Computed values

WPb2 (P6_222) was studied in PBE, where its volume equals 22.8 Å³/atom.

Within rVV10, ordered PbZr0.5Ti0.5O3 (Pmm2) (remark: doubtful: it includes the strain energy of another functional's geometry) is found to have a formation energy of -2.61 eV/atom.

Sn4Ge7Si (P3m1) (+1.6% biaxial strain in the (0001) plane) was studied in optB88-vdW, where its density of states within about 0.4 eV of the Fermi level equals 0.133 states/eV per atom.

Within vdW-DF-cx, SnCdO2 (P4mm) (at 3 GPa) is found to have a volume of 17.7 Å³/atom.

SrCu4CTe (R3m) was studied in AM05, where its density of states within about 0.2 eV of the Fermi level equals 0.324 states/eV per atom.

ordered Zr0.5Hf0.5O2 (P-4m2) was studied in PBE0@PBE, where its theoretical band gap equals 7.00 eV.

PdNi3Ge2Si2 (Pm) was studied in PBE, where its formation energy equals -0.40 eV/atom.

ordered In0.8Ga0.2As0.6Sb0.4 (Cm) was studied in PET-OMAD-S+D3(BJ) (machine-learned potential) (remark: without LO-TO splitting), where its highest zone-center phonon frequency equals 247 cm-1.

Within SCAN, Ru3Ir2NiCu2 (C222) is found to have a density of states within about 0.2 eV of the Fermi level of 1.142 states/eV per atom.

ordered PbHf0.5Ti0.5O3 (I4mm) was studied in PBEsol, where its lowest optical phonon at the zone centre (negative if imaginary) equals -36.21 cm⁻¹, its mean electronic relative permittivity equals 6.906, its long-wavelength refractive index (mean over directions) equals 2.628 and its birefringence (extraordinary less ordinary index) equals -0.055.

Within MACE-MPA-0 (machine-learned potential), a 2D sheet of CdI2 (+1% biaxial strain in its plane) is found to have a lowest optical phonon at the zone centre (negative if imaginary) of 43.42 cm⁻¹.

ordered Si0.5Ge0.5O2 (P2_1/c) (+2.25% biaxial strain in the (001) plane) was studied in PBEsol, where its mean electron effective mass equals 0.33 m_e.

ZrVN2 (R-3m) (on the lattice of ZrTiN2) was studied in rSCAN, where its density of states within about 0.2 eV of the Fermi level equals 0.533 states/eV per atom and its mean Fermi velocity equals 4.255 10⁵ m/s.

Within PBE, Ba2MnReSb4 (I-4m2) (+0.75% uniaxial strain along [110]) is found to have a density of states within about 0.2 eV of the Fermi level of 0.568 states/eV per atom, a spin polarisation near the Fermi level of -4.54 %, a largest spin moment on one atom of 3.282 μB, an energy relative to the unstrained cell of 0.399 meV/atom and a uniaxial stress, positive in tension of 0.572 GPa.

InGaN2 (P3m1) (-1% biaxial strain in the (0001) plane) was studied in GLLB-SC, where its theoretical band gap equals 1.05 eV. Experiment gives In0.5Ga0.5N (alloy, wurtzite, P63mc) a band gap of 1.75 eV (film, 295 K, optical absorption).

Within PBE, LiZnP (F-43m) (+2% biaxial strain in the (001) plane) (remark: doubtful: the result may have an error that comes from the set-up or the analysis) is found to have a mean electron effective mass of 0.33 m_e.